{"compound": "rhombohedral perovskite potassium niobate", "method": "GGA-PBE", "calculated energy gap [eV]": 2.48}
{"compound": "rhombohedral BiRuO3", "space_group": "R3c, no. 161", "system": "biaxially strained by -1.2% in the (0001) plane", "method": "GGA-PBE", "strain along the (0001) plane normal [%]": 2.180}
{"compound": "K2AgVTe4", "space_group": "Fddd", "method": "GGA-PBE", "remark": "doubtful", "orientationally averaged effective hole mass (harmonic average) [m₀]": 0.832}
{"compound": "hexagonal ZrN (zirconium nitride)", "space_group": "P63/mmc, no. 194", "system": "biaxially strained by +0.75% in the (10-10) plane", "method": "PET-OMat-S (machine-learned potential)", "mean atomic volume [A^3/atom]": 12.3, "expt.": "unstrained ZrN (Fm-3m): volume 11.99 Å³/atom (diffraction)"}
{"compound": "monoclinic ordered GeS0.125Se0.875", "space_group": "Cm, no. 8", "system": "+2.4% equibiaxial strain in (001), other strain components zero", "method": "LDA", "effective mass of electrons [m₀]": 0.26}
{"compound": "monoclinic TiSiO4 (titanium orthosilicate)", "space_group": "P2, no. 3", "system": "-3.6% strain along [010], no Poisson relaxation", "method": "r²SCAN", "calculated min. direct gap [eV]": 4.173}
{"compound": "orthorhombic Ga3AlAs3P", "space_group": "Amm2, no. 38", "method": "r2SCAN+D4", "effective mass of electrons [m₀]": 0.11}
{"compound": "CoZnO2", "space_group": "Cm", "method": "GGA-PBE", "mean atomic volume [A^3/atom]": 12.2}
{"compound": "monoclinic VTiSSe3", "space_group": "Pm, no. 6", "method": "PBE+D3(BJ)", "⟨dNN⟩ (Ti site, 6-fold coordination) [angstrom]": 2.505}
{"compound": "trigonal HfZr2CN2", "space_group": "P3m1, no. 156", "method": "MACE-MPA-0 (machine-learned potential)", "heat of formation [eV/atom]": -1.53}
{"compound": "rhombohedral MgCr4Te8", "space_group": "R-3m, no. 166", "method": "GGA-PBE", "D_calc [g/cm3]": 5.875, "mean nearest-neighbour (NN) spacing [angstrom]": 2.742, "lattice parameter along the a axis [angstrom]": 7.931, "cell parameter along the c axis [angstrom]": 19.50, "average distance from the Te site to its first coordination shell [angstrom]": 2.766}
{"compound": "YCoGa5", "space_group": "P4/mmm", "system": "at 1.5 GPa", "method": "r²SCAN", "remark": "without LO-TO splitting", "highest-frequency Γ mode without LO–TO splitting [cm^-1]": 266}
{"compound": "PtAuSnGe7", "space_group": "P1", "method": "PET-MAD-S 1.6 (machine-learned potential)", "mean atomic volume [A^3/atom]": 19.2}
{"compound": "HfO2", "space_group": "Pca21", "system": "-1.5% biaxial strain in the (001) plane", "method": "LDA", "strain energy [meV atom⁻¹]": 7.956, "mean in-plane stress (negative in compression) [GPa]": -8.135}
{"compound": "trigonal Sr3O2S", "space_group": "P-3m1, no. 164", "method": "GGA-PBEsol", "mean atomic volume [A^3/atom]": 19.8}
{"compound": "orthorhombic YSc6InN8", "space_group": "Cmmm, no. 65", "method": "HSE", "calculated min. direct gap [eV]": 1.483}